DFT results

Formula  Symmetry  Case  Functional  Remark  Result  experimental value
In4Ga4As7Sb  Pm, monoclinic  Pb_In defect (site 4 of 4), 1 of 8 replaced  DFT-HSE06  -  computed energy gap between occupied and unoccupied states 0.000 eV  -
Rb2Cu2TiTe4  C222, orthorhombic  Mn_Cu defect (site 2 of 2), 1 of 8 replaced  DFT-r2SCAN  -  substitution energy E_sub -0.16 eV  -
pyrite-type SnO2  Pa-3  Si substituting for O, 3.12% Si  DFT-HSE06  -  lattice parameter along the a axis 5.154 Å; doped-site bond distance d_avg, averaged over the 3 nearest neighbours 2.187 Å; volumetric strain based on volume per atom 4.042 %  -
Sc2Ni  Fd-3m, cubic  Co_Ni defect, 1 of 8 replaced  DFT (LDA)  doubtful: it includes the strain energy of another functional's geometry  substitution energy E_sub 0.23 eV  -
Ge3O4  Pbam  (010) surface, 12.5 Å film  DFT-r2SCAN  -  surface formation energy 0.43 J m-2  -
calcium titanate-type MgAl2O4  -  C_O defect (next to 3 Al), x_C = 6.25%  DFT-HSE06  -  computed widest DOS gap near the Fermi level EF 2.184 eV; computed energy gap between occupied and unoccupied states 1.833 eV; cell spin magnetic moment 2 Bohr magnetons  -
CsCl-type NpAs  Pm-3m, cubic  neutral C_i defect, cell size N_atoms = 32  DFT-PBEsol  -  DOS near EF (about ±0.4 eV) 2.367 states/eV per atom; spin polarization near the Fermi level 89.11 %; cell spin magnetic moment 62.01 Bohr magnetons; maximum spin magnetic moment on a single atom 3.530 Bohr magnetons  -
Sr2Au4AgSn3  P-4m2  neutral Au vacancy (site 1 of 3), 30-atom cell  OFR2  -  DOS near EF (about ±0.4 eV) 0.411 states/eV per atom  -
CuInTe2  Pmn2_1, orthorhombic  -  PET-OMat-S+D3(BJ) (machine-learned potential)  -  cell volume per atom 29.8 Å³/atom  CuInTe2 (I-42d): volume 29.33 Å³/atom (diffraction)
La2SbO2  I4/mmm  -  DFT-r2SCAN  -  lattice parameter along the a axis 4.053 Å; c-axis length 14.06 Å; ρ 6.206 g cm⁻³; average nearest-neighbor distance 2.629 Å; shortest nearest-neighbor distance 2.369 Å  a = 4.067, c = 13.705 Å (anti-ThCr2Si2 type tetragonal, powder)
Ni3AgAl4  R3m  -  DFT-r2SCAN  -  DOS near EF (about ±0.2 eV) 0.596 states/eV per atom; spin polarization near the Fermi level -44.06 %; maximum spin magnetic moment on a single atom 0.849 Bohr magnetons  -
chalcopyrite ZnGeP2  -  -  r²SCAN+SOC  -  computed widest DOS gap near the Fermi level EF 1.419 eV; computed energy gap between occupied and unoccupied states 1.419 eV  band gap 2.2 eV
PrMn2Ge2(100) surface  I4/mmm, tetragonal  3.9 Å thin film  DFT-r2SCAN  -  net spin moment 2.20 μB per atom  -
Ni2CuIn  I-4m2, tetragonal  neutral Va_Cu defect, pure-element reservoirs, 32-atom supercell  DFT-r2SCAN  -  defect formation enthalpy ΔHf 0.60 eV  -
Cu2ZnGeTe4  I-42m, tetragonal  As_Zn defect, 1 of 4 replaced  DFT-HSE06  -  computed energy gap between occupied and unoccupied states 0.000 eV  -
Pb3SeTe2  P4/nmm, tetragonal  -  DFT-HSE06  -  cell volume per atom 32.9 Å³/atom  -
ordered Hf0.25Zr1.75S  C2/m, monoclinic  close dopant pair  DFT-PBEsol  -  DOS near EF (about ±0.4 eV) 0.579 states/eV per atom; energy change ΔE on forming the pair from isolated defects 0.006 eV  -
Y3PtIn3Sn2  -  (10-10)-cut slab, thickness t ≈ 13 Å (ordered-cell indices), Ge substitution at the outermost Sn sites  HSE12s+SOC  -  DOS near EF (about ±0.2 eV) 0.287 states/eV per atom  -
MgFeF4(001) surface  C2/c, monoclinic  7.1 Å thin film  DFT-PBEsol  -  computed band gap Eg 0.15 eV  -
Cd3Hg2Se5  Cm  P substituting for Se (site 3 of 5), 1 in 15  SCAN+rVV10  doubtful: it includes the strain energy of another functional's geometry  substitution energy E_sub 1.84 eV  -
RuNbO4  P-42_1m, tetragonal  -  DFT-HSE06  -  DOS near EF (about ±0.4 eV) 0.260 states/eV per atom  -
Sr2Au3Al6(10-10) surface  P-62m, hexagonal  20.6 Å thin film  DFT-HSE06  doubtful: it includes the strain energy of another functional's geometry  surface formation energy 0.99 J m-2  -
CsAgCdTe2  I-4m2, tetragonal  -  DFT-r2SCAN  -  harmonic mean of the directional hole effective masses 0.476 m_e  -
Pd2Ag7  P-62m, hexagonal  -  LAK  -  DOS near EF (about ±0.4 eV) 0.272 states/eV per atom  -
RhPdAs  P4/nmm, tetragonal  -  DFT-PBEsol  without LO-TO splitting  top zone-centre optical mode 295 1/cm  -
Au2Ga2Sn  P63/mmc  (0001) surface, 12.8 Å film  DFT-PBEsol  -  surface formation energy 0.86 J m-2  -
low-temperature orthorhombic NaCN  Pmmn  (001) surface, 14.6 Å film  MS1  -  CBM depth below vacuum 2.37 eV  -
In3AsSb2  P1, triclinic  neutral Va_In defect (next to 1 As, 2 In and 3 Sb), cell size N_atoms = 36  DFT-r2SCAN  -  DOS near EF (about ±0.4 eV) 0.364 states/eV per atom  -
1T-HfTe2  P-3m1  Se substituting for Te, 1 in 18  rev-vdW-DF2  -  DOS near EF (about ±0.4 eV) 0.247 states/eV per atom  -
Mg6NiO8  Fm-3m, cubic  -  PBEsol+U  -  isotropic shear modulus μ (Hill approximation) 110.7 GPa; polycrystalline Young's modulus (Hill) 266.9 GPa; elastic stiffness constant C11 289.9 GPa; elastic stiffness constant C12 81.79 GPa; elastic stiffness constant C44 115.4 GPa; Voigt-Reuss-Hill Poisson ratio ν_VRH 0.206  -
CaY4Pt5  P4/mmm, tetragonal  -  DFT-PBEsol  -  bulk elastic modulus 106 GPa  -
La7In  Fm-3m  Ga substituting for In, 1 in 4  DFT (LDA)  doubtful: it includes the strain energy of another functional's geometry  substitution energy E_sub 0.43 eV  -